Computed values

We ran PBEsol+DMFT on ZnRuGa [#47] (fixed MgRuGa cell) and found that its largest lasting moment of a d shell in the paramagnet is 0.154 μB, its largest instantaneous moment of a d shell is 1.418 μB and its mass enhancement of the quasiparticles is 1.229.
In the lab, MnAu (P4/mmm) shows an ordered moment of 4.2 μB (body-centred tetragonal, c/a < 1, for Mn). When MnAu [P4/mmm] is calculated with WC, the density of states within about 0.4 eV of the Fermi level is 0.599 states/eV per atom and the largest spin moment on one atom is 3.844 μB.
When V<sub>4</sub>SiSe<sub>8</sub> [#216] is calculated with DFT (PBEsol), the density of states within about 0.4 eV of the Fermi level is 0.499 states/eV per atom, the spin polarisation near the Fermi level is -7.11 % and the largest spin moment on one atom is 0.933 μB.
We ran hybrid DFT (HSE06) on ordered BeCd<sub>0.25</sub>Zn<sub>0.75</sub>Te<sub>2</sub> [#156] and found that its computed band gap is 2.13 eV.
We ran DFT-LDA on Zr<sub>2</sub>CrMn<sub>2</sub>Fe [#12] (remark: doubtful) and found that its magnetic moment is 0.50 μB per atom.
We ran hybrid DFT (HSE06) on Sc<sub>3</sub>SbTe<sub>2</sub> [#71] and found that its computed band gap is 0.00 eV.
We ran GFN1-xTB (tight binding) on Pb<sub>4</sub>ZnTeSe<sub>4</sub> [#87] and found that its bulk modulus is 69 GPa.
We ran DFT (PBEsol) on K<sub>2</sub>CuIrH<sub>6</sub> [#164] and found that its formation energy is -0.32 eV per atom.
We ran M06-SX on cubic CaHfF<sub>6</sub> and found that its computed smallest direct gap is 10.32 eV.
When AlBN<sub>2</sub> [#31] ((001) in-plane biaxial strain of -0.5%) is calculated with DFT (r2SCAN), the lowest optical phonon at the zone centre (negative if imaginary) is 292.0 cm⁻¹, the mean lattice thermal conductivity at 300 K is 67.78 W/(m K) and the mean lattice thermal conductivity at 300 K with a single isotope of each element is 69.31 W/(m K).
We ran PET-OMat-S (machine-learned potential) on HfV<sub>5</sub> [#65] and found that its bulk modulus is 142 GPa.
Experimentally, unstrained Cu3AsSe4 (I-42m) has a band gap of 0.88 eV (298 K). We ran hybrid DFT (HSE06) on Cu3AsSe4 [I-42m] (+3% shear strain between [110] and [001]) (remark: doubtful) and found that its computed band gap is 0.36 eV.
We ran DFT (r2SCAN) on TlSe-type In<sub>0.5</sub>Ga<sub>0.5</sub>Te (remark: doubtful) and found that its lowest optical phonon at the zone centre (negative if imaginary) is -47.60 cm⁻¹.
We ran LDA+SOC on indium phosphide ((110) in-plane biaxial strain of +2%) and found that its energy relative to the unstrained cell is 8.345 meV/atom and its mean in-plane stress, positive in tension is 2.660 GPa.
We ran MACE-MPA-0 (machine-learned potential) on Zr<sub>3</sub>VCN [#44] (remark: without LO-TO splitting) and found that its highest zone-center phonon is 560 cm⁻¹.
When Y<sub>3</sub>GaN [#221] is calculated with SevenNet-0 (machine-learned potential), the volume is 21.6 Å³ per atom.
We ran RPA@r²SCAN on GeSiN<sub>2</sub>O [#8] and found that its formation energy is -1.17 eV per atom.
We ran DFT (PBEsol) on La<sub>6</sub>FeRuBi<sub>2</sub> [#160] and found that its density is 7.919 g/cm³, its mean distance to the nearest neighbour is 2.797 Å, its lattice constant a is 7.464 Å, its lattice constant c is 18.36 Å, its mean distance from Fe to its 6 nearest neighbours is 2.597 Å and its mean distance from Ru to its 6 nearest neighbours is 2.695 Å.
We ran SevenNet-l3i5+D3(BJ) (machine-learned potential) on SOI2 [P21/m] (remark: without LO-TO splitting) and found that its highest zone-center phonon is 1114 cm⁻¹.
When Co3Al2Ga [P-3m1] is calculated with DFT (r2SCAN), the formation energy is -0.45 eV per atom.
When CuAu2AsTe4 [I-42m] is calculated with AM05, the density of states within about 0.2 eV of the Fermi level is 0.493 states/eV per atom.
When MgCd<sub>2</sub>SeTe<sub>2</sub> [#44] is calculated with DFT (r2SCAN), the static dielectric constant is 9.3.
When YInO3 (P63cm) is measured, the volume is 13.86 Å³/atom (diffraction). When YInO3 [P63cm] is calculated with MACE-MPA-0 (machine-learned potential), the volume is 14.5 Å³ per atom.
We ran hybrid DFT (HSE06) on LaAgMgGa<sub>4</sub> [#123] and found that its density of states within about 0.2 eV of the Fermi level is 0.371 states/eV per atom, its shear modulus (Hill average) is 37.15 GPa, its Young's modulus (Hill average) is 92.72 GPa, its elastic constant C11 is 104.9 GPa, its elastic constant C12 is 25.21 GPa and its elastic constant C13 is 39.05 GPa.
When ZnSbS [#31] (fixed CoSbS cell) is calculated with DFT (r2SCAN), the computed band gap is 0.00 eV.
When Zr3MoRu2 [P4/mmm] is calculated with DFT-LDA (remark: doubtful: it includes the strain energy of another functional's geometry), the formation energy is -0.40 eV per atom.
We ran DFT (PBEsol) on Ru<sub>3</sub>Ir<sub>2</sub>Ag [#156] and found that its density of states within about 0.2 eV of the Fermi level is 0.954 states/eV per atom, its shear modulus (Hill average) is 151.4 GPa, its Young's modulus (Hill average) is 387.6 GPa, its elastic constant C11 is 597.3 GPa, its elastic constant C12 is 194.9 GPa and its elastic constant C13 is 142.0 GPa.
We ran TPSS on NbCu [P4/mmm] and found that its density of states within about 0.2 eV of the Fermi level is 0.846 states/eV per atom and its mean Fermi velocity is 5.371 10⁵ m/s.
We ran DFT (r2SCAN) on TaMo<sub>2</sub>W<sub>3</sub> [#123] and found that its density of states within about 0.2 eV of the Fermi level is 0.416 states/eV per atom, its Drude plasma energy (mean over directions) is 6.805 eV, its Drude plasma energy (in the basal plane) is 6.841 eV, its Drude plasma energy (along c) is 6.733 eV, its resistivity times mean free path, ρλ (mean over directions) is 9.374 10⁻¹⁶ Ω m² and its resistivity times mean free path, ρλ (in the basal plane) is 9.514 10⁻¹⁶ Ω m².
When In<sub>2</sub>PBi [#122] is calculated with DFT (r2SCAN), the lowest optical phonon at the zone centre (negative if imaginary) is 36.32 cm⁻¹.
When BaSiCl<sub>6</sub> [#225] is calculated with DFT (r2SCAN), the highest zone-centre vibration of the computed cell is 377.2 cm⁻¹.
As measured, unstrained In2Si2O7 (C2/m) has a highest zone-centre phonon of 1175 cm⁻¹ (infrared spectroscopy). When In2Si2O7 [C2/m] (+2% uniaxial strain along [001], other dimensions held) is calculated with hybrid DFT (HSE06) (remark: without LO-TO splitting), the highest zone-center phonon is 1137 cm⁻¹.